Na2Se, (110) surface slab, roughly 10 angstroms thick by HSE06@PBE -> ionization energy 5.26 eV
WC-type NbN (P-6m2), (11-20) surface, 4.4 Å film by GGA-PBEsol -> average DOS within approximately ±0.2 eV of the Fermi level 0.927 states/eV per atom
InAl3Ga2N6 (Cm) by GGA-PBE -> InGa5N6–InAl5N6 mixing energy (Cm endmembers as reference) 2.987 meV/atom
BaSrF2I2 (P21/m), (010) surface, 9.1 Å film by GGA-PBE -> electron affinity χ 1.70 eV
(11-20)-oriented Ga2Al3As4Sb surface (R3m), film 8.2 angstroms in thickness by optB88-vdW -> electron affinity χ 4.16 eV
MgZnO2 (P3m1) by GGA-PBEsol -> length of lattice vector a 3.261 Å, cell parameter along the c axis 10.28 Å, volumetric mass density 4.268 g/cm3, average nearest-neighbour interatomic distance 1.972 Å, minimum atomic pair distance r_min 1.962 Å
double perovskite Ca3WO6, chlorine dopant on an oxygen site (site 3 of 3), dopant: Cl, 4.17% by DFT-LDA (remark: doubtful: the run may have ended in a false, metastable or unconverged electronic or spin state) -> computed largest spacing between adjacent energy levels near the Fermi level 2.990 eV, computed ε(lowest unoccupied) − ε(highest occupied) 0.000 eV; vs measured: undoped Ca3WO6 (P21/c): band gap 3.6 eV (powder, diffuse reflectance)
orthorhombic CoTe2 by HSE -> magnetization M 0.33 μB per atom